Simulation summary

Calculations on 6H-zinc sulphide with DFT (PBEsol) yield a volume of 19.2 A^3/atom. Experimentally, ZnS (8-layer polytype, P63mc) has a volume of 19.71 Å³/atom (diffraction).
With hybrid DFT (HSE06), we obtain for Al5As4Sb (I-4m2) a theoretical bandgap of 1.76 eV.
Calculations on CsHSe (P21/m) with DFT (LDA) yield a volume of 29.2 A^3/atom.
Calculations on PdTeO3 (P21/m) (under biaxial strain of +1% in the (001) plane) with evGW0@r²SCAN yield a theoretical minimum direct energy gap of 2.456 eV.
Calculations on half-Heusler HfRhSb with DFT (PBEsol) yield a volume of 20.1 A^3/atom.
Calculations on Cd2HgZnS4 (P3m1) with HISS yield a theoretical bandgap of 2.10 eV.
With HISS, we obtain for Hf4CN3 (Pmmm) a minimum optical phonon frequency ω_min at the Γ point (imaginary modes negative) of 112.6 cm-1.
With SevenNet-l3i5 (machine-learned potential), we obtain for SrAgIn2Ge (I4mm) a minimum optical phonon frequency ω_min at the Γ point (imaginary modes negative) of 40.89 cm-1.
Calculations on W2IrCo (P4/mmm) with hybrid DFT (HSE06) yield an electronic DOS in a window of about ±0.2 eV centered on the Fermi energy of 0.329 states/eV per atom, a mean Fermi velocity ⟨vF⟩ of 8.960 10⁵ m/s, an isotropic shear modulus μ (Hill approximation) of 187.4 GPa, a Young's modulus (Voigt–Reuss–Hill average) of 475.2 GPa, a single-crystal elastic constant C11 of 722.4 GPa and a single-crystal elastic constant C12 of 102.0 GPa.
Calculations on LaTiAs (P4/nmm) with PET-MAD-S 1.6 (machine-learned potential) yield a volume of 22.7 A^3/atom.
Calculations on MoCoRh5Al (Pmmm) with DFT (PBEsol) yield a bulk modulus of 271 GPa.
Calculations on Au3Cu2Ag (C2/m) with AM05 yield an electronic DOS in a window of about ±0.4 eV centered on the Fermi energy of 0.269 states/eV per atom.